{"formula": "HfGeZr2O8", "sg": "P1", "case": "-0.75% uniaxial strain along [100]", "xc": "GGA-PBE", "atomic volume [Å3/atom]": 11.5}
{"formula": "Mn2AuIn", "sg": "P4/mmm", "xc": "PET-OMat-S (machine-learned potential)", "atomic volume [Å3/atom]": 17.4}
{"formula": "NaCl-type LaAs", "case": "(001)-plane biaxial strain: -2%", "xc": "GGA-PBEsol", "atomic volume [Å3/atom]": 27.6, "measured": "unstrained LaAs (Fm-3m): volume = 29.09 Å³/atom (diffraction)"}
{"formula": "Cd2ZnS2Se", "sg": "P3m1", "xc": "GGA-PBE", "lattice parameter along the a axis [Å]": 4.129, "c-axis length [Å]": 10.24, "ρ [g cm⁻³]": 4.756, "mean nearest-neighbour distance [Å]": 2.484}
{"formula": "ReWS4", "sg": "Pm", "case": "uniaxial strain ∥ [100]: -1.5%", "xc": "PBE+D3(BJ)", "lattice parameter along the a axis [Å]": 5.372, "unit-cell edge length b [Å]": 3.139, "c-axis length [Å]": 6.315, "ρ [g cm⁻³]": 8.106, "mean nearest-neighbour distance [Å]": 2.390, "shortest Re–neighbor distance in the first coordination shell [Å]": 2.373}
{"formula": "alpha-MnTe", "sg": "P6_3/mmc", "case": "(0001)-plane biaxial strain: +2.4%", "xc": "DFT-LDA", "D(E) averaged from about 0.2 eV below to about 0.2 eV above EF [states/eV per atom]": 0.759, "Fermi-surface average of vF [10⁵ m/s]": 2.573, "maximum local spin moment [μ_B]": 2.771, "E_strained − E_unstrained [meV per atom]": 5.286, "mean in-plane stress (negative in compression) [GPa]": 1.993, "measured": "unstrained MnTe (NiAs type, P63/mmc): ordered moment = 5 μB (for Mn)"}
{"formula": "BaMoSb2", "sg": "I4/mmm", "xc": "DFT-LDA", "remark": "doubtful", "D(E) averaged from about 0.2 eV below to about 0.2 eV above EF [states/eV per atom]": 0.549}
{"formula": "Na3As", "sg": "P6_3/mmc", "xc": "SevenNet-l3i5 (machine-learned potential)", "atomic volume [Å3/atom]": 25.4, "measured": "volume = 25.17 Å³/atom (diffraction)"}
{"formula": "ordered NiGe0.25Si0.75", "sg": "R3", "xc": "GGA-PBE", "lattice parameter along the a axis [Å]": 6.433, "c-axis length [Å]": 8.015, "ρ [g cm⁻³]": 6.792, "mean nearest-neighbour distance [Å]": 2.384, "shortest Ge–neighbor distance in the first coordination shell [Å]": 2.452, "maximum first-shell Ge–neighbour separation r_max [Å]": 2.499}
{"formula": "W3GaN", "sg": "Pm-3m", "xc": "PET-OMat-S (machine-learned potential)", "atomic volume [Å3/atom]": 14.0}
{"formula": "Hf2Br3Cl3", "sg": "Cm", "case": "-1% biaxial strain in the (001) plane", "xc": "PBE+D3(BJ)", "calculated E_gap [eV]": 0.00}
{"formula": "GeSiN2O", "sg": "Cm", "xc": "GGA-PBE", "heat of formation [eV/atom]": -1.01}
{"formula": "cubic CsPbF3", "case": "(001)-plane biaxial strain: +0.75%", "xc": "PBE+D3", "atomic volume [Å3/atom]": 23.5, "measured": "unstrained CsPbF3 (Pm-3m): volume = 21.77 Å³/atom (diffraction)"}
{"formula": "ordered Hf0.25Ti0.75O2", "sg": "Pm", "case": "(001)-plane biaxial strain: -1%", "xc": "GFN1-xTB (tight binding)", "remark": "doubtful: it relaxed to a cell whose proportions differ from the given one's by over 8%", "reciprocal of the direction-averaged inverse hole effective mass [m₀]": 1.591, "E_strained − E_unstrained [meV per atom]": 0.522, "mean in-plane stress (negative in compression) [GPa]": -0.485}
{"formula": "Na2CuF4", "sg": "P2_1/c", "case": "(100)-plane biaxial strain: -0.75%", "xc": "PET-OMat-S (machine-learned potential)", "E_strained − E_unstrained [meV per atom]": 0.388, "mean in-plane stress (negative in compression) [GPa]": -0.633}
{"formula": "cubic CdS", "sg": "F-43m", "case": "(111) plane strained biaxially by +3%, remaining dimensions unchanged", "xc": "GGA-PBE", "electron band mass [m₀]": 0.11, "measured": "unstrained CdS (wurtzite, P63mc): electron mass = 0.21 m_e (300 K)"}
{"formula": "NaTaSO2", "sg": "P4/mmm", "case": "(110)-plane biaxial strain: -1%", "xc": "r²SCAN", "calculated minimum direct energy gap [eV]": 1.720}
{"formula": "ordered Sn0.125Ge0.125Si0.75", "sg": "P1", "case": "P1 ordered phase, 56% dissimilar pairs", "xc": "PET-OMat-S (machine-learned potential)", "atomic volume [Å3/atom]": 22.5}
{"formula": "KI3", "sg": "I4/mmm", "xc": "vdW-DF", "remark": "doubtful", "D(E) averaged from about 0.2 eV below to about 0.2 eV above EF [states/eV per atom]": 1.028}
{"formula": "Sn4GeSi3", "sg": "R3m", "case": "-0.5% biaxial strain in the (0001) plane", "xc": "GGA-PBE", "D(E) averaged from about 0.2 eV below to about 0.2 eV above EF [states/eV per atom]": 0.196}
{"formula": "Au", "sg": "Fm-3m", "xc": "PW91", "D(E) averaged from about 0.2 eV below to about 0.2 eV above EF [states/eV per atom]": 0.281, "Fermi-surface average of vF [10⁵ m/s]": 13.50}
{"formula": "LaYAl2O6", "sg": "I-42m", "case": "(001)-plane biaxial strain: -1%", "xc": "HSE06@PBE", "calculated minimum direct energy gap [eV]": 5.347}
{"formula": "NbAs2", "sg": "C2/m", "case": "starting from the C2 structure", "xc": "GGA-PBE", "atomic volume [Å3/atom]": 18.4, "measured": "volume = 18.01 Å³/atom (295 K, diffraction)"}
{"formula": "L12-ordered NiPt3", "xc": "PET-OMat-S (machine-learned potential)", "aggregate compressional wave velocity VP [km/s]": 4.191, "polycrystalline transverse sound velocity [km/s]": 2.015, "elastic-constant Debye temperature TD [K]": 276.4}